Simulation summary

GaAlAs₂ [P3m1]; r²SCAN+D4; volume 22.6 Å³/atom
Pt₂CdZn [P4/mmm]; PET-OMat-S (machine-learned potential); volume 16.1 Å³/atom; vs experimental value: volume 15.22 Å³/atom (diffraction)
PtAuMg6 [P-6m2]; r2SCAN meta-GGA; volume 18.2 Å³/atom
fluorite-type MgF₂ [Fm-3m]; CHGNet 0.3.0 (machine-learned potential); volume 10.4 Å³/atom; vs experimental value: MgF2 (P42/mnm): volume 10.87 Å³/atom (diffraction)
Ni2Cu3 [C2/m]; DFT-LDA; volume 10.6 Å³/atom
LaNi2As2 [I4/mmm]; DFT (PBEsol); volume 16.7 Å³/atom
GaAlNP [P3m1]; DFT (PBE); volume 15.9 Å³/atom
Fe₆SnBi [P-6m2]; DFT (PBEsol); volume 14.0 Å³/atom
YIn2N3 [Immm]; DFT (PBEsol); volume 13.1 Å³/atom
HfSnSe₄ [Pc]; MACE-MPA-0 (machine-learned potential) (remark: doubtful: it relaxed to a cell whose proportions differ from the given one's by over 8%); volume 24.4 Å³/atom
thortveitite-type In₂Si₂O₇; PET-MAD-S 1.6 (machine-learned potential); volume 12.0 Å³/atom; vs experimental value: volume 11.89 Å³/atom (300 K, diffraction)
Li₄ZnCd₃As₄ [P-43m]; DFT (PBE); volume 20.2 Å³/atom